compound  space group  case  method  remark  calculated E$_{g}$ (direct) [eV]  experiment
MgGeN$_{2}$(11$\bar{2}$0) surface  P3m1, trigonal  4.8 Å thick layer  PBEsol  -  0.910  MgGeN2 (Pna21): band gap 4.28 eV (film, optical transmittance)
Al$_{2}$O$_{3}$  -  thin film exposing the (100) face, thickness of about 12 Å, with substitution of the outermost Al by In  HSE06@PBE  -  4.638  -
CdPb$_{3}$O$_{4}$  P4mm, tetragonal  freestanding sheet, 2-layer  PBE0@PBE  -  3.233  -
wurtzite HgS(11$\bar{2}$0) surface  -  10.4 Å thick layer  PBEsol  doubtful: the cells may differ in a second way, such as a distortion that only some of them made, so their differences needn't come from the stated change  1.103  bulk HgS (α (cinnabar, hexagonal), P3121): band gap 2.0 eV
WO$_{2}$Br$_{2}$  Pmma, orthorhombic  freestanding sheet, layer number N = 1  HSE06@PBE  -  2.009  -
wurtzite LiCl(11$\bar{2}$0) surface  -  7.9 Å thick layer  r2SCAN+D4  -  6.657  bulk LiCl (NaCl structure, Fm-3m): band gap 9.4 eV
Al$_{5}$GaAs$_{6}$(10$\bar{1}$0) surface  P31m, trigonal  6.1 Å thick layer  HSE06@PBE  -  1.992  -
ordered GeS$_{0.5}$Se$_{0.5}$  P2$_{1}$/m, monoclinic  freestanding sheet, layer number N = 1  HSE06@PBE  -  1.801  bulk GeS0.5Se0.5 (alloy, Pnma): smallest direct gap 1.38 eV (polarised absorption and photoreflectance)
NaCl-type CaTe(110) surface  -  6.7 Å thick layer  HSE06  -  1.677  -
B2 KI(110) surface  -  15.4 Å thick layer  PBEsol+D3  -  2.885  bulk KI (rocksalt, Fm-3m): band gap 6.0 eV
wurtzite ZnTe(11$\bar{2}$0) surface  -  8.5 Å thick layer  HSE06@PBE  -  3.092  ZnTe (P63mc): optical gap 3.13 eV (nanostructure, 1.5 nm, (11-20) face, UV-Vis absorption)
ordered Hf$_{0.5}$Zr$_{0.5}$O$_{2}$(010) surface  Pmmn, orthorhombic  5.4 Å thick layer  PBEsol  -  2.502  -
Sb$_{2}$Se$_{2}$Te  R3m, rhombohedral  freestanding sheet, layer number N = 1  HSE03  -  1.171  -
Ga2TeSe  R3m  sheet, 1 layer  HSE06@PBE  -  1.926  GaTe0.5Se0.5 (alloy, monoclinic, C2/m): band gap 1.8 eV (nanostructure, photoluminescence)
orthorhombic FeS$_{2}$(010) surface  -  5.4 Å thick layer  HSE06  doubtful  1.754  -
ordered AlAs$_{0.5}$P$_{0.5}$  P3m1, trigonal  -  LDA  -  1.805  -